intermetallic Cu2Al3 (P-3m1); DFT-r2SCAN; volume 14.5 Å³/atom
hexagonal copper(II) sulfide; DFT-r2SCAN; volume 16.8 Å³/atom [measured: volume 16.97 Å³/atom (diffraction)]
Cu2HgGeTe2S2 (Fmm2); DFT-r2SCAN; volume 24.2 Å³/atom
ordered Mg0.25Cd0.75Te (Amm2); r2SCAN+rVV10; volume 34.3 Å³/atom
AgSbTeO6 (P-31c); DFT-r2SCAN; volume 13.8 Å³/atom
matlockite-type bismuth oxyiodide; r2SCAN+rVV10; volume 24.5 Å³/atom [measured: volume 24.16 Å³/atom (diffraction)]
YbHCl (P4/nmm); DFT-r2SCAN; volume 16.2 Å³/atom
Mg2OsH6 (magnesium osmium hydride) (Fm-3m); DFT-r2SCAN; volume 8.2 Å³/atom
Ba3SiS5 (Pnma); r2SCAN+rVV10; volume 26.9 Å³/atom [measured: volume 27.44 Å³/atom (diffraction)]
Li3Ni2SbO6 (C2/m); r2SCAN+U; volume 9.3 Å³/atom [measured: volume 9.40 Å³/atom (298 K, diffraction)]
Mn2Co21B6 (manganese cobalt boride) (Fm-3m); DFT-r2SCAN; volume 9.7 Å³/atom
ScSiTe3 (P-31m); r2SCAN+rVV10; volume 30.6 Å³/atom
ordered In0.5Ga0.5F3 (R-3); DFT-r2SCAN; volume 13.0 Å³/atom
ZrNbP (zirconium niobium phosphide) (Pnma); DFT-r2SCAN; volume 17.1 Å³/atom [measured: volume 17.08 Å³/atom (diffraction)]
V3S2 (vanadium sulfide) (I4/mmm); r2SCAN+rVV10; volume 14.9 Å³/atom
La2TeI2 (R-3m); r2SCAN+rVV10; volume 38.6 Å³/atom
MgNiSnO4 (magnesium nickel tin oxide) (Imma); r2SCAN+U; volume 11.5 Å³/atom
Mn3(AsO4)2 (P21/c); r2SCAN+U; volume 13.1 Å³/atom [measured: volume 13.01 Å³/atom (293 K, diffraction)]
cubic AgIn5S8; DFT-r2SCAN; volume 23.0 Å³/atom
BiInS3 (bismuth indium sulfide) (P21/m); r2SCAN+rVV10; volume 24.8 Å³/atom
CuHg2InS4 (copper mercury indium sulfide) (Pmn21); DFT-r2SCAN; volume 23.5 Å³/atom
AgInGeSe4 (I-4); r2SCAN+rVV10; volume 25.9 Å³/atom
tavorite-type NaFe(SO4)F; r2SCAN+U; volume 12.0 Å³/atom
Ba2MgUO6 (Fm-3m); DFT-r2SCAN; volume 14.8 Å³/atom
Sr3In2O6 (strontium indium oxide) (I4/mmm); DFT-r2SCAN; volume 15.7 Å³/atom
Cu2Ga2Te3Se (C2); r2SCAN+rVV10; volume 25.5 Å³/atom
BaAgF4 (barium silver fluoride) (I4/mcm); DFT-r2SCAN; volume 17.7 Å³/atom
Tm2S3 (R-3c); DFT-r2SCAN; volume 24.1 Å³/atom [measured: volume 24.11 Å³/atom (diffraction)]
Cu2HgSnTe2Se2 (C2); r2SCAN+rVV10; volume 26.9 Å³/atom
La2SnS5 (Pbam); DFT-r2SCAN; volume 22.8 Å³/atom
Sc6SbS4 (Cmcm); DFT-r2SCAN; volume 19.4 Å³/atom
Mg3Ge6Sb8 (P4332); r2SCAN+rVV10; volume 29.6 Å³/atom